Simulation summary

Task: estimate the DFT (PBEsol) result for NiCo2Al3 [P4/mmm].
Answer: cell parameter a 2.821 Å, c 8.609 Å, calculated density 6.242 g/cm3 and average nearest-neighbor distance ⟨d$_{NN}$⟩ 2.451 Å

Q: What does PET-OMat-S (machine-learned potential) give for CdSn3S4 [P4/mmm]?
A: The cell volume per atom is 24 Å^3/atom.

Q: What does r²SCAN+D3(BJ) give for Bi$_{2}$S$_{2}$Se [R$\bar{3}$m] (+1.6% [1$\bar{1}$00] uniaxial strain, lateral dimensions fixed)?
A: The average nearest-neighbor distance ⟨d$_{NN}$⟩ is 2.802 Å, the distance from sulfur to the closest atom in its first coordination shell is 2.734 Å and the maximum distance from S to its first-shell neighbors is 2.751 Å.

Task: estimate the TASK result for barium thiosilicate [P2$_{1}$/m] (remark: doubtful).
Answer: hole conductivity effective mass (directional harmonic mean) 0.812 m0

As measured, unstrained BaSi2 (P-3m1) has a volume of 25.20 Å³/atom (diffraction).
Task: estimate the DFT (PBEsol) result for trigonal BaSi2 [P-3m1] (-0.75% biaxial strain in the (0001) plane).
Answer: cell volume per atom 24 Å^3/atom

When LiBO2 (P21/c) is measured, the optical gap is 7.56 eV (vacuum-UV transmission cutoff).
Q: What does HSE06+D3 give for LiBO2 [C2/c]?
A: The computed smallest valence-to-conduction band gap at the same k-point is 7.809 eV.

Task: estimate the r2SCAN meta-GGA result for Mg$_{4}$Zn$_{2}$S$_{4}$TeSe [Cm] (+3% shear deformation between [001] and [010]).
Answer: lowest zone-center optical phonon frequency (negative if imaginary) 63.10 cm-1

Q: What does r2SCAN meta-GGA give for YInN2 [I41/amd]?
A: The cell volume per atom is 14 Å^3/atom.

Task: estimate the DFT (PBEsol) result for the W-Pd-Cu compound WPdCu [Cmcm].
Answer: near-Fermi-level density of states (DOS, window half-width ≈ 0.2 eV) 0.622 states/eV per atom, Voigt–Reuss–Hill shear modulus 79.36 GPa, isotropic Young's modulus in the Voigt–Reuss–Hill (VRH) scheme 214.7 GPa, ν$_{H}$ 0.353, isotropic aggregate V$_{P}$ 4.949 km s⁻¹ and polycrystalline transverse sound velocity 2.360 km s⁻¹

Task: estimate the vdW-DF3-opt1 result for tin hafnium fluoride (Sn$_{2}$HfF$_{8}$) [C2/m].
Answer: ΔH$_{f}$ -3.1 eV/atom

Task: estimate the DFT (PBEsol) result for Sr$_{2}$Ag$_{2}$MgO$_{2}$Se$_{2}$ [I4/mmm] (remark: without LO-TO splitting).
Answer: maximum zone-center phonon frequency (no LO-TO splitting) 511 cm-1

Task: estimate the HSE06 hybrid DFT result for ordered Mg$_{0.75}$Cd$_{0.25}$Ge$_{2}$ [R$\bar{3}$m].
Answer: cell volume per atom 21 Å^3/atom